ordered GaP0.5As0.5 [P3m1, trigonal], ordered P3m1 structure with 17% unlike-atom pairs / GFN1-xTB (tight binding) / volume 23 Å³/atom
Fe4Co5Ni [P4/mmm] / PET-OMat-S (machine-learned potential) / bulk modulus 178 GPa
titanium tantalum niobium nitride (TiTa2Nb3N6) [P3m1, trigonal], -1.6% (0001) biaxial strain / PBEsol / density of states within about 0.4 eV of the Fermi level 0.288 states/eV per atom / energy relative to the unstrained cell 13.61 meV/atom / mean in-plane stress, positive in tension -13.09 GPa
AlGaN2 [P3m1], -3% biaxial strain in the (11-20) plane / BLYP / volume 11 Å³/atom
hafnium ruthenium cobalt arsenide (Hf3Ru2CoAs3) [Amm2, orthorhombic], (001) in-plane biaxial strain of +1.5%, no out-of-plane cell relaxation / WC / density of states within about 0.2 eV of the Fermi level 0.517 states/eV per atom
CSiO4 [I41md, tetragonal] / mBJ / calculated smallest direct gap 6.671 eV
TaW3S7Se [P3m1, trigonal] / GFN1-xTB (tight binding) / volume 17 Å³/atom
cadmium pyrotantalate (Cd2Ta2O7) [Fd-3m, cubic] / PBE / mean electron mass 0.31 m_e
barium tin oxide (Ba5SnO6), atomically thin sheet / PBE / calculated band gap 0.6 eV
germanium(II) sulfide (GeS), atomically thin sheet, both in-plane lattice constants changed by +3% / rSCAN (remark: doubtful: it relaxed to a cell whose proportions differ from the given one's by over 8%) / ionization energy 5.4 eV
beta-NiZn [Pm-3m, cubic] / PBE / energy of formation -0.2 eV/atom
ordered HgSe0.8Te0.2 [I-4m2, tetragonal] / LDA (remark: doubtful: it includes the strain energy of another functional's geometry) / energy of formation -0.2 eV/atom
Sr2CuCl4I2 [I4/mmm, tetragonal], external pressure of 3 GPa / rVV10 / volume 29 Å³/atom
tin zirconium molybdenum sulfide (Sn2ZrMo2S10) [P-3m1, trigonal] / LDA / density of states within about 0.4 eV of the Fermi level 0.364 states/eV per atom / largest spin moment on one atom 0.000 μB
ordered In0.2Ga0.8As [I-4m2, tetragonal], -2% (110) biaxial strain / PBEsol (remark: doubtful: the gap is so narrow that the bands may be inverted) / mean electron mass 0.02 m_e
PbSi2Ge3 [Cm] / PBEsol / density 5.492 g/cm³ / mean distance to the nearest neighbour 2.444 Å / lattice constant a 17.96 Å / lattice constant b 4.054 Å / lattice constant c 8.225 Å / β of the conventional cell 103.6 °
MoIrSiGe [Pmm2, orthorhombic] / PET-OMat-S (machine-learned potential) (remark: without LO-TO splitting) / top optical phonon 337 cm-1
lithium ruthenium iridium oxide (Li4RuIrO6) [C2, monoclinic], +1.6% (010) biaxial strain / PET-OMat-S+D3(BJ) (machine-learned potential) / volume 9 Å³/atom
barium tin arsenide (Ba3Sn2As4) [P21/c, monoclinic], +3.6% [001] uniaxial strain / PET-MAD-S 1.6+D3(BJ) (machine-learned potential) / energy relative to the unstrained cell 6.519 meV/atom / uniaxial stress, positive in tension 1.832 GPa
ordered W0.75Mo0.25O3 [P4, tetragonal], -2% (001) biaxial strain / PBE / lattice constant a 5.185 Å / density 6.306 g/cm³ / mean distance to the nearest neighbour 1.817 Å / longest distance from W to its first shell of neighbours 1.904 Å
hafnium zirconium titanium sulfide (Hf2ZrTi2S10), atomically thin sheet, uniaxially strained in-plane by +1%, normal to a shortest lattice vector, remaining dimensions unchanged / PBEsol / ionization energy 6.1 eV
scandium lead bismuth oxide (ScPb2BiO6) [Fm-3m, cubic] / MACE-MPA-0 (machine-learned potential) / volume 15 Å³/atom
HfZrCN [R3m, rhombohedral], -1.5% (0001) biaxial strain / PBEsol / lattice constant a 3.192 Å / lattice constant c 16.04 Å / density 10.41 g/cm³ / mean distance to the nearest neighbour 2.264 Å / shortest distance from Hf to its first shell of neighbours 2.254 Å / longest distance from Hf to its first shell of neighbours 2.266 Å
Al2Ir [P4/mmm] / vdW-DF-C09 (remark: doubtful) / mean Fermi velocity 8.593 10⁵ m/s
VReS3Te [P3m1] / PBE+D3(BJ) / density 6.800 g/cm³ / mean distance to the nearest neighbour 2.419 Å / lattice constant a 3.289 Å / lattice constant c 12.02 Å / mean distance from the V site to its 6 nearest neighbours 2.502 Å
ordered Ge0.5Si0.5O2 [Cmmm, orthorhombic], +1% (001) biaxial strain / rigid-ion Morse (force field) / lowest optical phonon at the zone centre (negative if imaginary) 201.9 cm⁻¹
Te3MoO12 [P4/m] / r²SCAN (remark: doubtful) / hole mass (harmonic mean over directions) 1.572 m_e
B13C2 [R-3m, rhombohedral], (10-10) in-plane biaxial strain of +1.5%, no out-of-plane cell relaxation / r²SCAN+rVV10 / density of states within about 0.4 eV of the Fermi level 0.202 states/eV per atom
manganese platinum telluride (MnPtTe2) [P-3m1, trigonal] / LDA (VWN) / net moment 0.0 μB/atom
Pb4SSe2Te [Cm, monoclinic], (100) in-plane biaxial strain of +1.5%, no out-of-plane cell relaxation / PBEsol / energy relative to the unstrained cell 4.381 meV/atom / mean in-plane stress, positive in tension 1.612 GPa
Ta2NiS5 [Cmcm], +0.5% biaxial strain in the (010) plane / PET-OMAD-S+D3(BJ) (machine-learned potential) (remark: without LO-TO splitting) / top optical phonon 411 cm-1; vs expt.: Ta2NiS5 (Cmcm): highest zone-centre phonon = 393 cm⁻¹ (the highest Raman-active mode, by Raman scattering, on a single crystal)
Y2AlN3 [P-3m1], at 8 GPa / PBEsol (remark: doubtful: the gap is so narrow that the bands may be inverted) / hole mass (harmonic mean over directions) 0.410 m_e